Calculated properties

| Compound | Space group | System | expt. | Functional | Remark | Result |
|---|---|---|---|---|---|---|
| stannite ZnCu<sub>2</sub>GeS<sub>4</sub> | - | - | - | HISS | - | volume per atom 18.6 Å³ per atom |
| MgCdZn2O4 | I-4m2 | - | - | PBEsol | without LO-TO splitting | highest Γ-point phonon frequency 508 cm-1 |
| HgBeGeSe<sub>4</sub> | I-4 | - | - | PBEsol | - | stiffness matrix element C13 36.39 GPa; stiffness matrix element C33 63.91 GPa; stiffness matrix element C44 32.79 GPa; ν<sub>H</sub> 0.275; longitudinal sound velocity v<sub>l</sub> (polycrystalline) 3.495 km/s; S-wave velocity of the polycrystalline material 1.947 km/s |
| ZrTiCu4In2 | P4/mmm | - | - | HSEsol | - | computed band gap E<sub>g</sub> 0.00 eV |
| Ba2H3Br | P-3m1 | - | - | r2SCAN+D3(BJ) | - | static relative permittivity 10.1 |
| Y2HfIn3 | P4/mmm | on the lattice of Sc2HfIn3 | - | r2SCAN | - | near-Fermi-level density of states (DOS, window half-width ≈ 0.2 eV) 0.752 states/eV per atom; orientationally averaged unscreened plasma frequency 4.295 eV; ab-plane unscreened plasma frequency 4.723 eV; Drude plasma frequency for light polarized along c 3.274 eV; direction-averaged ρλ 13.99 10⁻¹⁶ Ω m²; product of resistivity and electron mean free path in the ab plane 11.42 10⁻¹⁶ Ω m² |
| PdTiGe | P-62m | +1.2% biaxial strain in the (0001) plane | - | SevenNet-0 (machine-learned potential) | - | lowest zone-centre optic mode frequency (negative when imaginary) 56.66 cm-1 |
| BaGeF<sub>6</sub> | R-3 | - | - | LDA | - | electron effective mass m* 0.63 m₀ |
| Ag<sub>3</sub>Pd<sub>5</sub> | Cmmm | +1.6% uniaxial strain along [010] | - | AM05 | - | near-Fermi-level density of states (DOS, window half-width ≈ 0.2 eV) 0.818 states/eV per atom; strain-induced change in total energy 1.028 meV/atom; uniaxial normal stress (compression negative) 1.536 GPa |
| NbNiPt | C2/c | +4.5% biaxial strain in the (001) plane | - | PET-MAD-S 1.6 (machine-learned potential) | without LO-TO splitting | highest Γ-point phonon frequency 275 cm-1 |
| Ga<sub>2</sub>ZnSeS<sub>3</sub> | Cm | - | - | r2SCAN | - | lowest zone-centre optic mode frequency (negative when imaginary) 96.78 cm-1; ε<sub>∞</sub> (isotropic average) 5.834; directionally averaged long-wavelength refractive index 2.415 |
| MgBi2Te4 | R-3m | - | - | r2SCAN+D3(BJ) | - | volume per atom 32.4 Å³ per atom |
| Na2Cd2SSe2 | C2/m | - | - | r2SCAN | - | ρ<sub>calc</sub> 4.082 g cm⁻³; avg. NN distance r<sub>NN</sub> 2.656 angstrom; a-axis lattice constant 13.80 angstrom; cell length b 4.199 angstrom; cell length c 7.155 angstrom; β (conventional cell) 115.3 deg |
| Zn<sub>3</sub>HgSTe<sub>3</sub> | P3m1 | - | - | r2SCAN+rVV10 | - | volume per atom 27.4 Å³ per atom |
| Al<sub>3</sub>AgCu<sub>2</sub>O<sub>6</sub> | C2/m | - | - | PET-OMAD-S (machine-learned potential) | - | volume per atom 10.3 Å³ per atom |
| ordered InSe<sub>0.75</sub>S<sub>0.25</sub> | R3m | at 1.5 GPa | - | LDA | - | computed band gap E<sub>g</sub> 0.32 eV |
| ordered Sc<sub>0.5</sub>Al<sub>0.5</sub>N | I4<sub>1</sub>/amd | at 8 GPa | - | PBEsol | without LO-TO splitting | highest Γ-point phonon frequency 658 cm-1 |
| 1T-NbTe<sub>2</sub> | P-3m1 | at 0.5 GPa | NbTe2 (C2/m) at ambient pressure: band gap = 0 eV (a metal, no gap) | optB86b-vdW | - | computed band gap E<sub>g</sub> 0.00 eV |
| double perovskite TaLa<sub>2</sub>NaO<sub>6</sub> | - | - | - | HSE06 | - | computed band gap E<sub>g</sub> 5.69 eV |
| Ru<sub>2</sub>VZr | P4/mmm | - | - | PET-OMat-S (machine-learned potential) | without LO-TO splitting | highest Γ-point phonon frequency 277 cm-1 |
| GaYN<sub>2</sub> | P-4m2 | -0.5% uniaxial strain along [100] | - | CAM-B3LYP | - | computed direct band gap 5.873 eV |
| Mg3Zn2O5 | Immm | at 2 GPa | - | r2SCAN | - | a-axis lattice constant 2.984 angstrom; cell length b 4.210 angstrom; cell length c 14.90 angstrom; ρ<sub>calc</sub> 5.034 g cm⁻³; avg. NN distance r<sub>NN</sub> 2.090 angstrom; shortest Zn nearest-neighbour distance 2.105 angstrom |
| BiAuO<sub>2</sub> | C2/m | - | - | r2SCAN | - | static relative permittivity 25.1 |
| Be<sub>2</sub>PN<sub>3</sub> | Cmc2<sub>1</sub> | - | - | r2SCAN | - | computed direct band gap 5.713 eV |